{"formula": "PrZnSbO", "sg": "P4/nmm", "case": "(101)-oriented surface, Pr-terminated, with ZnO beneath", "xc": "r2SCAN", "remark": "4f levels left out", "E_SS − E_V (filled surface states) [eV]": 0.20, "direction-averaged surface stress (tensile positive) [N/m]": 0.2}
{"formula": "CaAs₂O₆", "sg": "P-31m", "case": "interstitial hydrogen atom (Hᵢ)", "xc": "r²SCAN with HSE06 band edges", "remark": "further charges may be stable", "emission FWHM at 300 K for hole capture in charge state -1 [eV]": 0.75}
{"formula": "Be2SnGeP4", "sg": "I-4", "case": "P vacancy, in the growth that favours it most", "xc": "r²SCAN with HSE06 band edges", "formation energy at the VBM for charge state +1 [eV]": 1.28, "formation energy at the VBM for charge state 0 [eV]": 1.86, "formation energy at the VBM for charge state -1 [eV]": 2.97}
{"formula": "N-Nb₂O₅", "case": "(001)-oriented surface, terminated by 3 O, with O, 3 O and 4 Nb beneath, from the bulk band edges", "xc": "r2SCAN", "E_vac − E_CBM [eV]": 4.35, "experiment": "Nb2O5 (phase not stated): electron affinity 4.33 eV"}
{"formula": "Mg₂ZnN₂", "sg": "I4/mmm", "case": "vacancy on the nitrogen sublattice (V_N)", "xc": "r²SCAN with HSE06 band edges", "remark": "further charges may be stable", "free-to-bound emission linewidth at 300 K (electron capture in charge state +2) [eV]": 0.34}
{"formula": "Y₇ScO₁₂", "sg": "C2/c", "case": "(110)-oriented surface, YO₂-terminated, with Y₂O₂ beneath, from the bulk band edges", "xc": "HSE06", "E_vac − E_CBM [eV]": 0.44}
{"formula": "zinc-blende GaAs", "sg": "F-43m", "case": "Ga on As's site next to Sn on Ga's site", "xc": "r2SCAN", "remark": "Ga_As–Sn_Ga(+1) can rearrange into a lower defect; Ga_As–Sn_Ga(0) can rearrange into a lower defect", "(1+/0) level relative to the valence band maximum [eV]": 0.00}
{"formula": "Ba2CoO4", "sg": "Pnma", "xc": "r²SCAN+U", "cell volume per atom [Å^3/atom]": 16.8, "experiment": "volume 16.52 Å³/atom (diffraction)"}
{"formula": "La₁₀Si₈O₃", "sg": "P6/mmm", "case": "neutral vacancy on the lanthanum sublattice (V_La), 6l site at (0.21, 0.42, 0), under La-rich conditions", "xc": "r2SCAN", "formation energy [eV]": 2.01}
{"formula": "Mg3ZnO4", "sg": "P-43m", "case": "Mg on Zn's site, in the growth that favours it most", "xc": "r²SCAN with HSE06 band edges", "formation energy at the VBM for charge state 0 [eV]": 0.26}
{"formula": "Pb5ZrTi4O15", "sg": "Cmm2", "case": "Bi on Pb's site, site 4e at 0 0.2 -0.01", "xc": "r²SCAN with HSE06 band edges", "remark": "further charges may be stable", "zero-phonon line for hole capture in charge state 0 [eV]": 3.00, "reorganization energy for hole capture by the q = 0 defect [eV]": 0.63, "average phonon energy for hole capture in charge state 0 [meV]": 77, "HR factor S, lower limit (h⁺ capture, charge state 0)": 8.2, "classical hole capture barrier from the configuration coordinate diagram (initial charge 0) [eV]": 2.20, "vertical emission energy for radiative hole capture by the 0 state [eV]": 2.36}
{"formula": "Ga₂AlVO₆", "sg": "C2/c", "case": "(100)-oriented surface, Ga-terminated, with O beneath, from the bulk band edges", "xc": "r²SCAN+U", "ionization potential (IP) [eV]": 6.33}